Task: estimate the r2SCAN meta-GGA result for TlAl3Te5 in P21.
Answer: magnetization M 0.00 Bohr magnetons per atom

Q: What does r2SCAN meta-GGA give for MgBe3O4 in P6_3mc?
A: The formation enthalpy is -2.87 eV/atom.

Task: estimate the r2SCAN+U+rVV10 result for NiMnCl6 in R-3.
Answer: maximum magnetic moment on an individual atom 3.34 μB, saturation magnetization 0.36 T and energy of the lowest non-ferromagnetic order relative to the ferromagnetic state 9 meV per magnetic atom

Q: What does r2SCAN meta-GGA give for Na2FeN2 in Ibam?
A: The V/N is 12.9 Å³/atom.

Q: What does r2SCAN meta-GGA give for CsPbZrF7 in Cmcm?
A: The V/N is 19.1 Å³/atom.

Task: estimate the HSE06 hybrid DFT result for LuCu3BeS4 in Cc.
Answer: calculated minimum direct band gap 2.87 eV

Task: estimate the DFT (PBE) result for NaBiF6 (sodium hexafluorobismuthate) in R-3.
Answer: crystallographic density Dx 3.79 g/cm³, energy above the lowest-energy combination of other phases -152 meV/atom and cohesive energy Ec 3.49 eV/atom

Task: estimate the DFT (PBEsol) result for NaRhAs in P21/c.
Answer: V/N 18.5 Å³/atom

Q: What does r2SCAN meta-GGA give for Co3Ni4H3 in R3?
A: The V/N is 8.1 Å³/atom.

Q: What does r2SCAN meta-GGA give for GdRhZn2 in I4/mmm?
A: The formation enthalpy is -0.43 eV/atom.

Q: What does RPBE give for Cs2Li5Zn2Cl11 in R3 (compare: mixture)?
A: The DFT-RPBE band gap energy Eg is 4.86 eV.

Q: What does r2SCAN meta-GGA give for stibnite (diantimony trisulfide) in Pnma?
A: The crystallographic density Dx is 4.34 g/cm³, the energy above the lowest-energy combination of other phases is -55 meV/atom and the cohesive energy Ec is 3.09 eV/atom.
When Sb2S3 (Pnma) is measured, the density is 4610 kg/m³ and the cohesive energy is 3.12 eV per atom (heats of formation).

Q: What does r2SCAN meta-GGA give for ZrRu2B in Fm-3m?
A: The V/N is 13.6 Å³/atom.

Q: What does DFT (PBE) give for Li6Sc3Si5 in Immm?
A: The V/N is 16.1 Å³/atom.

Task: estimate the r2SCAN meta-GGA result for YCu4In in F-43m.
Answer: crystallographic density Dx 8.22 g/cm³, energy above the lowest-energy combination of other phases -28 meV/atom, cohesive energy Ec 3.99 eV/atom and DOS at EF 0.04 per eV per atom

Task: estimate the diffusion Monte Carlo on cohesion (with LDA's fixed nodes, against r2SCAN) result for NaMgI3 in C2/m.
Answer: change in cohesive energy on going from DFT to diffusion QMC 0.09 eV/atom

Task: estimate the r2SCAN meta-GGA result for Li5MgZnN3 in R3m.
Answer: formation enthalpy -0.51 eV/atom

Q: What does HSE06 hybrid DFT give for chalcopyrite silver gallium disulfide in I-42d?
A: The calculated minimum direct band gap is 2.23 eV, the crystallographic density Dx is 4.61 g/cm³ and the energy above the lowest-energy combination of other phases is -93 meV/atom.
In the lab, it shows a band gap of 2.62 eV (298 K) and a density of 4.72 g/cm³ (chalcopyrite, X-ray).

Q: What does r2SCAN meta-GGA give for CsMgF3 (caesium magnesium fluoride) in Pm-3m?
A: The V/N is 14.8 Å³/atom.

Task: estimate the r2SCAN+U+rVV10 result for Cs2MnBr2Cl4 in I4/mmm.
Answer: V/N 29.9 Å³/atom

Q: What does a test of r2SCAN's magnetic order (no splitting calculated) give for Fe2O(AsO4) in C2/m?
A: The average altermagnetic spin splitting (HSE06) is 0.000 eV.

Task: estimate the DFT (PBE) result for U2Rh3Si in R-3m.
Answer: maximum magnetic moment on an individual atom 1.33 μB, saturation magnetization 0.37 T, absolute spin polarisation at the Fermi level 33 % and energy of the lowest non-ferromagnetic order relative to the ferromagnetic state 16 meV per magnetic atom

Task: estimate the r2SCAN0 result for antifluorite dipotassium telluride.
Answer: magnetization M 0.00 Bohr magnetons per atom

Q: What does r2SCAN meta-GGA give for Li2Mg4GeAs2 in Imm2?
A: The magnetization M is 0.00 Bohr magnetons per atom.

Task: estimate the r2SCAN meta-GGA result for AgRuF7 in C2/c.
Answer: magnetization M 0.00 Bohr magnetons per atom

Task: estimate the r2SCAN meta-GGA result for Ta4V5Cr3 in P-6m2.
Answer: magnetization M 0.00 Bohr magnetons per atom

Task: estimate the r2SCAN meta-GGA result for Ag2Se (disilver selenide) in Fm-3m.
Answer: calculated E_gap 0.00 eV
As measured, Ag2Se (P212121) has a band gap of 0.2 eV (polycrystal).

Q: What does DFT-LDA give for Mn2Be3Ga in R-3m?
A: The formation enthalpy is -0.09 eV/atom.

Q: What does PBEsol against the same mixture give for Sr2ZrTiO6 in I4/m (compare: mixture)?
A: The formation energy with respect to competing phases (PBEsol) is 13 meV/atom.

Q: What does r2SCAN+D4 give for C5H4OS2 in P-1?
A: The formation enthalpy is -0.06 eV/atom.

Task: estimate the DFT (PBE) result for K2HgO2 in I4/mmm (treated as non-magnetic).
Answer: formation enthalpy -1.09 eV/atom

Task: estimate the DFT-LDA result for BaZnAl in P-6m2.
Answer: formation enthalpy -0.15 eV/atom